DFT results

compound & symmetry & case & functional & remark & result & lab value \\
\hline
hexagonal Laves phase Fe$_{2}$Ta & - & substitutional ruthenium impurity at the iron site (site 2 of 2), Ru doping level: 12.5% & PBEsol & doubtful & length of lattice vector a 4.727 Å; c 7.842 Å; mean dopant–neighbour distance over the 6 closest atoms 2.459 Å; relative change in mean atomic volume 2.693 % & - \\
chalcopyrite CuInSe2 & I-42d & - & PBE & - & length of lattice vector a 5.872 Å; c 11.82 Å; mass per unit volume 5.481 g/cm3; average nearest-neighbor distance 2.500 Å; shortest nearest-neighbor distance 2.447 Å & a = 5.782 Å (chalcopyrite), density 5.77 g/cm³ (chalcopyrite) \\
GaGe$_{2}$SbTe$_{5}$ & P3m1 & - & rVV10 & - & length of lattice vector a 4.276 Å; c 17.02 Å & - \\
SnSi$_{5}$C$_{3}$Ge$_{3}$ & Cm & substitutional phosphorus impurity at the germanium site (site 2 of 3), P doping level: 8.33% & r2SCAN & - & length of lattice vector a 18.79 Å; b-axis length 3.547 Å; c 6.174 Å; mean dopant–neighbour distance over the 4 closest atoms 2.353 Å; relative change in mean atomic volume -0.294 % & - \\
NbZr$_{2}$HfN$_{4}$ & P-6m2 & - & PBEsol & - & length of lattice vector a 3.096 Å; c 10.90 Å; mass per unit volume 9.358 g/cm3; average nearest-neighbor distance 2.231 Å; shortest nearest-neighbor distance 2.212 Å & - \\
SnSi2O6 & C2 & Ga substituting for Sn, 1 in 4 & PBEsol & - & length of lattice vector a 9.159 Å; b-axis length 4.883 Å; c 5.656 Å; mean dopant–neighbour distance over the 4 closest atoms 1.827 Å; relative change in mean atomic volume -0.736 % & - \\
Mg$_{4}$STe$_{3}$ & P3m1 & - & PBE & - & length of lattice vector a 4.468 Å; c 14.52 Å & - \\
V$_{2}$Nb$_{2}$TaN$_{5}$ & P3m1 & - & PBEsol & - & length of lattice vector a 2.859 Å; c 13.84 Å & - \\
Hf4C3N & P4/mmm & Cl substituting for N, under +1.6% of biaxial strain in the (001) plane, 1 in 4 & PBE & - & length of lattice vector a 4.693 Å; c 4.651 Å; mean dopant–neighbour distance over the 6 closest atoms 2.534 Å; relative change in mean atomic volume 1.364 % & - \\
Y$_{2}$LiNaSe$_{4}$ & C2/m & - & PBEsol & - & length of lattice vector a 13.46 Å; b-axis length 4.051 Å; c 7.016 Å; mass per unit volume 4.612 g/cm3; average nearest-neighbor distance 2.845 Å; angle β between the conventional lattice vectors a and c 99.86 ° & - \\
Bi$_{2}$Mg$_{2}$Eu & P-3m1 & - & PBEsol & - & length of lattice vector a 4.766 Å; c 7.643 Å; mass per unit volume 6.832 g/cm3; average nearest-neighbor distance 2.997 Å; shortest nearest-neighbor distance 2.918 Å & a = 4.772, c = 7.848 Å (trigonal CaAl2Si2-type, 300 K, powder XRD) \\
SnGe & F-43m & P substituting for Ge, 25% P & PBEsol & - & length of lattice vector a 6.108 Å; mean dopant–neighbour distance over the 4 closest atoms 2.634 Å; relative change in mean atomic volume -0.066 % & - \\